[r²SCAN] TbOsB2 (Pnma) (remark: 4f levels left out): calculated band gap = 0.0 eV
[HSE06] Magnéli phase tetratitanium heptoxide: calculated band gap = 1.5 eV [experiment: Ti4O7 (phase not stated): optical gap 0.25 eV (low-temperature phase, absorption onset near 5 um, optical absorption onset)]
[r²SCAN] intermetallic Ti6MnRu5 (Immm, No. 71): calculated band gap = 0.0 eV
[HSE06] ZnSnAsP (I2_12_12_1, No. 24): calculated band gap = 1.1 eV
[r2SCAN+rVV10] alpha-copper(II) orthovanadate (P-1, No. 2): calculated band gap = 1.1 eV [experiment: band gap 2.18 eV (powder, diffuse reflectance)]
[r²SCAN] GdB (Cmcm): calculated band gap = 0.0 eV
[HSE06] MgHfN2 (I41/amd): calculated band gap = 1.8 eV
[HSE06] RbGe3As3 (Pnma): calculated band gap = 1.5 eV
[HSE06] manganese aluminum chromium selenide (Mn2AlCr3Se8) (R-3m, No. 166): calculated band gap = 1.1 eV
[G0W0 with spin-orbit coupling] PdSO3 (palladium sulfite) (P2_1/m, No. 11): calculated band gap = 2.8 eV
[HSE06] GeSi7 (R3m): calculated band gap = 1.1 eV
[HSE06] Sr8Y4CuW3O24 (P-1, No. 2): calculated band gap = 2.7 eV
[HSE06] Rb2NaP (P63/mmc): calculated band gap = 0.9 eV
[HSE06] Pr2SnSi2Se8 (Cc, No. 9) (remark: 4f levels left out): calculated band gap = 2.3 eV
[HSE06] yttrium indium oxide (Y3In5O12) (Ia-3d, No. 230): calculated band gap = 3.5 eV
[HSE06] Cu3ScSe3 (R-3): calculated band gap = 1.7 eV